DFT results

Formula  Space group  Case  Functional  Calculated band gap [eV]  lab value
LaPt4Ag  F-43m  -  HSE06  0.0  -
Li3AgCl4 (lithium silver chloride)  No. 160  +2% biaxial strain in (0001), no Poisson relaxation  DD-PBE0  6.1  -
VOsPt2 intermetallic  No. 123  -  WC  0.0  -
Ag3NbS2TeSe  No. 8  -  vdW-DF3-opt1  1.3  -
HfZrCo4 intermetallic  No. 216  -  HSEsol  0.0  -
Ba4SSe3  No. 166  -  HSE06  2.9  -
V6PtSi  Pm-3  -  M06-SX  0.0  -
YPt2NiB (yttrium platinum nickel boride)  No. 123  -  HSE06  0.0  -
KNa2LaI6 (potassium sodium lanthanum iodide)  No. 146  -  HSE06  4.6  -
AlGaN2 (aluminum gallium nitride)  No. 156  4/4 SL  HLE16  3.3  -
GaAl3N3Sb  Cm  -  HSE06  0.0  -
Na2InSbI6  No. 146  -  HSE06  1.9  -
CaH4O2Br2  No. 12  -  vdW-DF-cx  5.0  -
SnSSe  No. 109  +0.5% [110] uniaxial strain  WC  0.6  SnSSe (alloy, P-3m1): band gap = 1.59 eV (nanostructure, diffuse reflectance)
In4BiSb2Se  No. 121  +2% biaxial strain in (100), no Poisson relaxation  PBEsol  0.0  -
PtCl3I  No. 12  -1.2% biaxial strain parallel to (001)  HSE06+D3(BJ)  1.3  -